Computed values

| formula | symmetry | theory | K$_0$ [GPa] | experiment |
|---|---|---|---|---|
| Sc$_3$InN$_4$ | #221 | PET-OMAD-S (machine-learned potential) | 198 | - |
| CsCl-type CuY | - | PET-OMAD-S (machine-learned potential) | 72 | bulk modulus 70.5 GPa (single crystal, from single-crystal elastic constants) |
| AgCuRu | P3m1 | PBEsol | 193 | - |
| L12 PdAu3 | Pm-3m | PET-OMAD-S (machine-learned potential) | 172 | - |